Q: What does rVV10 give for Sn3TaS5Se3 (space group Pm)?
A: The mean atomic volume is 25 A^3/atom.

Q: What does DFT-r2SCAN give for Mo2CaBaO8 (space group I-4)?
A: The mean atomic volume is 15 A^3/atom.

Task: estimate the PET-OMat-S (machine-learned potential) result for Mn4Co3Fe (space group Im-3m).
Answer: mean atomic volume 11 A^3/atom

Q: What does DFT-r2SCAN give for GaInCu2O4 (space group P-6m2)?
A: The mean atomic volume is 12 A^3/atom.

Q: What does PET-OMat-S (machine-learned potential) give for Al4N3P (space group Cm)?
A: The mean atomic volume is 13 A^3/atom.

Task: estimate the DFT-HSE06 result for GaAgZr4 (space group I422).
Answer: mean atomic volume 21 A^3/atom

Task: estimate the DFT-r2SCAN result for SnIn2ZnN4 (space group I-4).
Answer: mean atomic volume 15 A^3/atom

Q: What does PET-OMat-S (machine-learned potential) give for GeC (space group R-3m)?
A: The mean atomic volume is 13 A^3/atom.

Q: What does MACE-MPA-0 (machine-learned potential) give for CdSbP (space group C2) (+1% uniaxial strain along [100])?
A: The mean atomic volume is 28 A^3/atom.

Q: What does DFT-PBEsol give for InMgCa (space group P4/nmm) (at 4 gigapascals)?
A: The mean atomic volume is 25 A^3/atom.

Task: estimate the TM result for Al3Zn2Nb (space group P4/mmm) (remark: doubtful: the cell isn't fully relaxed).
Answer: mean atomic volume 16 A^3/atom

Task: estimate the OFR2 result for IrO2 (space group P42/mnm) (uniaxial strain ε = -2% along [100]).
Answer: mean atomic volume 11 A^3/atom
Experiment gives unstrained IrO2 (P42/mnm) a volume of 10.68 Å³/atom (diffraction).